Calculated properties

| formula | symmetry | case | expt. | method | volume per atom [A^3/atom] |
|---|---|---|---|---|---|
| rhombohedral Ge₅S₄Se | R3̄m | - | - | DFT (PBEsol) | 19.5 |
| VWCN | Amm2 | - | - | DFT (r2SCAN) | 9.6 |
| hexagonal Ca₃Sr₃As₄P₂ | P6̄2m | - | - | MACE-MPA-0 (machine-learned potential) | 27.9 |
| BaSrZnTeO6 | Cm | - | - | DFT (r2SCAN) | 13.1 |
| PtSSe | P3m1 | - | - | r2SCAN+D3(BJ) | 19.7 |
| monoclinic Ag₂In₂TeSe₃ | C2 | - | - | DFT (PBEsol) | 28.6 |
| tetragonal Cs₂PbBr₂At₂ | I4/mmm | external pressure of 1.5 GPa | - | HISS | 45.0 |
| La3ScSe4O4 | C2 | - | - | hybrid DFT (HSE06) | 19.5 |
| tetragonal In₅P₄Sb | I4̄m2 | (001) in-plane biaxial strain of -2% | - | DFT (r2SCAN) | 27.0 |
| ZnAl₂O₄ spinel | - | (110) in-plane biaxial strain of -2% | unstrained ZnAl2O4 (Fd-3m): volume = 9.46 Å³/atom (diffraction) | optB88-vdW | 9.5 |
| rhombohedral CdSnO₃ (cadmium tin oxide) | R3c | - | - | DFT (PBEsol) | 12.4 |
| MAX-phase V₂CGe | - | - | - | BLYP | 12.5 |
| In2AlBN4 | I-4 | +1% uniaxial strain along [110] | - | DFT (r2SCAN) | 11.2 |
| orthorhombic Mg₂Ga₂PN | Imma | - | - | DFT (LDA) | 16.0 |
| tetragonal Cu₂PS₄ | I4̄2m | - | - | r2SCAN+D3(BJ)-ATM | 18.9 |
| tetragonal SrAg₂GaSn intermetallic | I4mm | - | - | DFT (PBEsol) | 23.0 |
| OsSi2 | Fm-3m | - | - | DFT (r2SCAN) | 15.3 |
| rhombohedral In₃AlSbAs₃ | R3m | - | - | r2SCAN+D3(BJ)-ATM | 28.4 |
| orthorhombic Ti₄C₃ (titanium carbide) | Cmmm | - | - | DFT (PBEsol) | 11.2 |
| tetragonal Pd₂HfGe₂ (palladium hafnium germanide) | I4/mmm | - | - | mBEEF | 16.4 |
| tetragonal BiTeO | I4/mmm | - | - | DFT (PBEsol) | 23.2 |
| tetragonal ZrWMo intermetallic | I4mm | - | - | DFT (r2SCAN) | 17.7 |
| monoclinic C₂F₆S | P2₁/m | external pressure of 1 GPa | - | r2SCAN+D3(BJ) | 12.5 |
| W3Nb | Ama2 | - | - | DFT (r2SCAN) | 16.6 |